Computed values

When monoclinic Si4Ge3 (space group C2/m) is calculated with SCAN, the electronic density of states near the Fermi level (within about 0.2 eV) is 0.326 states/eV per atom.

We ran GW (G0W0@PBE) on alpha-cristobalite-like carbon dioxide and found that its theoretical Eg^dir is 9.823 eV.

When rhombohedral Al7P3As2Sb2 (space group R3m) is calculated with DFT-PBEsol, the B0 is 70 GPa.

We ran RPBE on monoclinic Hg2Zn2S3Se (space group Pm) and found that its mean atomic volume is 25 A^3/atom.

When orthorhombic In2NiF5 (space group Cmcm) is calculated with DFT-r2SCAN, the largest local spin magnetic moment μ_spin is 1.750 μ_B.

We ran PET-OMat-S (machine-learned potential) on tetragonal Ta2Se8I (space group I422) and found that its mean atomic volume is 28 A^3/atom.

We ran LAK on rhombohedral lithium aluminum ditelluride (space group R3m) and found that its mean atomic volume is 31 A^3/atom.

When tetragonal GaSc4Al2N7 (space group I4mm) (+1.5% isotropic strain within the (110) plane) is calculated with DFT-PBE, the ε⊥ (normal to the (110) plane) is -0.993 %.

We ran DFT-PBEsol on monoclinic CuInSSe (space group Cc) and found that its theoretical density is 5.366 g/cc, its mean NN distance is 2.362 Å, its unit cell dimension a is 7.952 Å, its length of lattice vector b is 7.958 Å, its lattice parameter c is 6.918 Å and its conventional unit-cell parameter β is 125.1 °.

When triclinic Pt2SSe3 (space group P-1) is calculated with PBE+D3(BJ), the electronic density of states near the Fermi level (within about 0.4 eV) is 0.231 states/eV per atom and the ΔE relative to the Pm configuration is 0.264 meV atom⁻¹.

When alpha-SnO (space group P4/nmm) (+2.4% biaxial strain in the (001) plane) is calculated with r²SCAN+D3(BJ), the mean atomic volume is 18 A^3/atom. Measurements on unstrained SnO (P4/nmm) find a volume of 18.13 Å³/atom (296 K, diffraction).

We ran DFT-PBE on hexagonal Hf3B2 (space group P63/mmc) and found that its mean atomic volume is 17 A^3/atom.